DFT results

## TiPtAl (11-24) (P6_3/mmc)
r²SCAN results
surface energy: 1.79 J/m2

## CaCrO4 (I4_1/amd)
r²SCAN results
volume: 13.6 Å³/atom
expt.: volume 13.89 Å³/atom (diffraction)

## chalcopyrite CuAlS2 (I-42d)
a learned potential, Reuss's bound at 300 K, on a structure that the potential relaxed and DFT didn't results
Reuss bulk modulus at 300 K by a learned potential: 83.2 GPa
expt.: bulk modulus 99 GPa (chalcopyrite)

## ZrS3 (P2_1/m)
r²SCAN+rVV10 results
volume: 20.9 Å³/atom

## SiAs4Se8 (F-43m)
a photovoltaic cell's simulation (drift-diffusion, with HSE06's gap and AMSET on r²SCAN's bands) results
cell efficiency under the laser at 638 nm: 21.3 %
fill factor under the laser at 638 nm: 75 %
short-circuit current per watt under the laser at 638 nm: 506 mA/W
open-circuit voltage under the laser at 638 nm: 0.56 V

## YAlTe3 (Cmc2_1)
r²SCAN+rVV10 results
volume: 34.3 Å³/atom

## full-Heusler Co2FeGa
PBEsol+DMFT at 600 K with a fixed double counting, paramagnetic results
paramagnet's gap by DMFT: 0.0 eV
largest instantaneous local moment along one axis by DMFT: 2.80 μB
paramagnet's largest lasting local moment along one axis by DMFT: 2.60 μB
expt.: band gap 0 eV (metallic, no gap)

## CdAlSbS (Pca2_1)
r²SCAN+rVV10 results
volume: 26.7 Å³/atom

## Sc5O6 (C2/m)
r²SCAN results
calculated band gap: 0.00 eV

## SrLaMgRuO6 (10-1) (Pc)
r²SCAN results
surface energy: 1.51 J/m2

## SrPd3P2 (001) (C2/m)
r²SCAN results
work function: 2.11 eV

## Ti4ZnGa5 (P4/m)
r²SCAN results
bulk modulus: 121 GPa

## Ag2SiSe3 (P2_1/c)
r²SCAN results
volume: 24.4 Å³/atom

## Na2MnO3 (C2/m)
r²SCAN results
volume: 10.2 Å³/atom

## RaMn2Sb2 (I4/mmm)
r²SCAN results
volume: 29.3 Å³/atom

## RbSrBr3 (Cmcm)
HSE06 results
calculated least direct gap: 5.67 eV
calculated band gap with spin-orbit coupling: 5.55 eV

## Mn3FeGe2 (Amm2), double counting: fixed, bands: r2scan, kelvin: 600
r²SCAN+DMFT at 600 K with a fixed double counting, paramagnetic results
paramagnet's gap by DMFT: 0.0 eV
lasting local moment by DMFT: 3.15 μB
instantaneous local moment by DMFT: 3.397 μB

## CaAlO(BO3) (Ccc2)
r²SCAN results
energy of formation: -3.14 eV/atom

## CeTiGe (I4/mmm)
r²SCAN results
energy of formation: -0.72 eV/atom

## TaNi (R-3m)
r²SCAN results
remark: the magnetic order is undecided
net moment: 0.13 μB/atom

## Mg14AlSn (P-6m2)
r²SCAN results
net moment: 0.00 μB/atom

## VWO4 (Pbcn)
HSE06 results
volume: 10.7 Å³/atom

## Fe5Co3 (Im-3m)
r²SCAN results
density: 8.30 g/cm³
energy above competing phases: -1 meV/atom
cohesive energy: 4.87 eV/atom
states at Fermi level: 0.24 per eV per atom

## FeCo4Al (C2/m)
r²SCAN results
volume: 11.4 Å³/atom

## Zn3MnS4 (P-4m2)
r²SCAN results
net moment: 0.00 μB/atom

## Mn (I-43m)
r²SCAN results
volume: 14.3 Å³/atom
expt.: volume 12.20 Å³/atom (diffraction)

## Ba3SrI8 (Pm)
HSE06 results
calculated least direct gap: 4.27 eV

## MnPt (P4/mmm)
r²SCAN results
magnetisation μ0M in r2SCAN: 0.00 T

## TbTiSi (P4/nmm), double counting: fixed, bands: pbesol, kelvin: 600
PBEsol+DMFT at 600 K with a fixed double counting, paramagnetic results
remark: 4f levels left out; 4f moments left out
paramagnet's gap by DMFT: 0.0 eV
mass enhancement by DMFT: 1.22
electronic heat capacity coefficient γ by DMFT, per formula unit: 11.6 mJ/(mol K²)
paramagnet's largest lasting local moment along one axis by DMFT: 0.35 μB
largest instantaneous local moment along one axis by DMFT: 1.66 μB

## CsPr(TeO3)2 (P-3m1)
r²SCAN+rVV10 results
bulk modulus: 32 GPa

## BaV10O17 (C2/c)
r²SCAN+U results
bulk modulus: 176 GPa

## K2NiO2 (I4/mmm)
r²SCAN+U results
bulk modulus: 34 GPa